First-principles data

According to CAM-B3LYP, tetragonal scheelite BVO (at the r2SCAN geometry) has a computed min. direct gap of 6.25 eV.

At the HSE06+D3 level, 1:2 ordered perovskite barium magnesium niobate shows a computed min. direct gap of 4.63 eV.

At the CAM-B3LYP level, scheelite-type strontium molybdate (at the r2SCAN geometry) shows a computed min. direct gap of 8.46 eV.

According to r²SCAN0, 1T-PtS2 (P-3m1) (on the r2SCAN+rVV10 structure) has a computed min. direct gap of 2.37 eV.

According to HSE06 with spin-orbit coupling, Sr3Cu2Sc2O5S2 (I4/mmm) (at the r2SCAN geometry) has a computed min. direct gap of 3.09 eV. In experiments on Sr3Cu2Sc2O5S2 (I4/mmm), the band gap is 3.3 eV (polycrystal, 295 K, diffuse reflectance).

At the vdW-DF-cx level, Cs5P5Se12 (P-4) shows a computed min. direct gap of 1.43 eV. As measured, Cs5P5Se12 (P-4) has an optical gap of 2.17 eV (approximate absorption edge).

At the PBE0 level, KInSe2 (C2/c) shows a computed min. direct gap of 3.16 eV. As measured, KInSe2 (C2/c) has an optical gap of 2.71 eV (at an unstated temperature, from a Tauc plot of absorption, on a film).

At the evGW0 level, LiZnP (F-43m) (on the r2SCAN structure) shows a computed min. direct gap of 2.75 eV.